We ran EAM (force field) on Ti2CuAl [Pmmm] (remark: doubtful: it relaxed to a cell whose proportions differ from the given one's by over 8%) and found that its isotropic shear modulus μ (Hill approximation) is 27.51 GPa, its Young's modulus (Voigt–Reuss–Hill average) is 75.30 GPa, its Poisson's ratio (Voigt–Reuss–Hill average) is 0.368, its polycrystalline longitudinal sound velocity is 5.249 km s⁻¹, its polycrystalline shear wave velocity is 2.396 km s⁻¹ and its θD^el is 318.2 K. We ran DFT-PBEsol on 2H delafossite silver aluminium oxide (+2.4% isotropic strain within the (11-20) plane) and found that its onset energy of strong light absorption (abs. coeff. 10/μm) is 2.872 eV, its optical reflectivity at a wavelength of 589 nm is 22.12 %, its index of refraction at 589 nm is 2.776, its imaginary part of the refractive index at 589 nm is 0.000, its index of refraction at 193 nm is 0.965 and its imaginary part of the refractive index at 193 nm is 0.697. We ran DFT-HSE06 on PuAl3 [Pm-3m] ((001) in-plane biaxial strain of +4.5%, no out-of-plane cell relaxation) (remark: doubtful: the result may have an error that comes from the set-up or the analysis) and found that its largest on-site spin moment is 4.791 μB. We ran DFT-r2SCAN on AuBiO2 [P63/mmc] and found that its cell parameter a is 3.736 angstrom, its cell parameter along the c axis is 12.22 angstrom, its mass density is 9.845 g/cm^3 and its nearest-neighbor distance averaged over all atoms is 2.110 angstrom. We ran DFT-r2SCAN on K2TeBr4I2 [C2/m] and found that its formation energy per atom is -1.2 eV per atom. We ran SCAN+rVV10 on NiAgF4 [C2/m] (fixed PdAgF4 cell) (remark: doubtful: the cells may be in different spin or electronic states, so their differences needn't come from the stated change) and found that its D(E) averaged from about 0.2 eV below to about 0.2 eV above EF is 0.315 states/eV per atom. We ran PBEsol+DMFT on nickel monosilicide [Pmmn] ([001]–[010] shear strain: +2.25%) and found that its largest long-lived d-shell local moment in the paramagnetic state is 0.010 μB, its highest instantaneous on-site magnetic moment of the d electrons is 0.968 μB and its m*/m_band is 1.112. We ran DFT-r2SCAN on ScHf3C2O2 [P3m1] and found that its cell volume per atom is 12 Å³/atom. We ran DFT-PBEsol on Ti2V3Rh [R-3m] (fixed Hf2V3Rh cell) and found that its elastic modulus C33 is 220.0 GPa, its elastic modulus C44 is 67.07 GPa, its Poisson's ratio (Voigt–Reuss–Hill average) is 0.305, its polycrystalline longitudinal sound velocity is 5.803 km s⁻¹, its polycrystalline shear wave velocity is 3.075 km s⁻¹ and its θD^el is 408.2 K. In the lab, Cr2O3 (R-3c) shows an ordered moment of 2.76 μB (for Cr, extrapolated to 0 K). When chromium sesquioxide [Immm] (UUD spin structure) is calculated with HISS, the largest on-site spin moment is 2.445 μB and the E − E(FM start) is -20.22 meV per Cr atom. When CeNiSi [P63/mmc] is calculated with vdW-DF2, the cell volume per atom is 20 Å³/atom. We ran DFT (LDA) on L12 PdCu3 (uniaxial [110] strain of -1.5%) (remark: doubtful: the k-mesh, or the interpolation on it, may be too coarse) and found that its D(E) averaged from about 0.2 eV below to about 0.2 eV above EF is 0.381 states/eV per atom and its Fermi velocity averaged over the Fermi surface is 6.820 10⁵ m/s. We ran DFT-PBEsol on FePd6Ni [P4/mmm] and found that its cell parameter a is 3.814 angstrom, its cell parameter along the c axis is 7.612 angstrom, its mass density is 11.30 g/cm^3 and its nearest-neighbor distance averaged over all atoms is 2.693 angstrom. We ran HISS+SOC on ordered Cd0.75Zn0.25S0.5Te0.5 [R3m] (+0.5% isotropic strain within the (0001) plane) and found that its calculated electronic band gap is 1.0 eV. We ran SCAN on CsNbCl3 [P63/mmc] (remark: doubtful: it includes the strain energy of another functional's geometry) and found that its formation energy per atom is -1.6 eV per atom. When unstrained C12H10Cl2HgN2O4 (P-1) is measured, the volume is 11.63 Å³/atom (298 K, diffraction). We ran rVV10 on C12H10Cl2HgN2O4 [P-1] (-3% isotropic strain within the (001) plane) and found that its cell volume per atom is 11 Å³/atom. When ZnSnSSe [P63mc] (-0.5% biaxial strain in the (0001) plane) is calculated with r²SCAN+rVV10, the cell parameter a is 3.906 angstrom, the cell parameter along the c axis is 15.74 angstrom, the mass density is 4.713 g/cm^3, the nearest-neighbor distance averaged over all atoms is 2.484 angstrom, the minimum first-shell distance around Sn is 2.613 angstrom and the maximum first-shell bond length around tin is 2.785 angstrom. We ran HSEsol on HfRh4In2Si [P4/mmm] (+2% isotropic strain within the (001) plane) and found that its cell volume per atom is 15 Å³/atom. When titanite-type CaGe2O5 [C2/c] (-1.2% isotropic strain within the (100) plane) is calculated with rMS-RPBEl, the calculated minimum vertical band gap is 3.372 eV. When HfMn3Ga8 [P3m1] is calculated with DFT-r2SCAN, the magnetic moment per atom is 0.9 μ_B/atom. We ran DFT-PBEsol on Pt4NiHg [P4/mmm] and found that its polycrystalline shear wave velocity is 1.767 km s⁻¹ and its θD^el is 240.9 K. We ran r²SCAN+D3(BJ) on silver(I) tricyanomethanide [Ima2] (+1.6% isotropic strain within the (010) plane) and found that its cell volume per atom is 15 Å³/atom. We ran BEEF-vdW on NaClF6 [R-3m] (remark: doubtful) and found that its effective mass of electrons is 2.73 m₀. We ran r²SCAN+rVV10 on Co3Pt4Cu5 [P3m1] (remark: doubtful: it includes the strain energy of another functional's geometry) and found that its formation energy per atom is 0.0 eV per atom.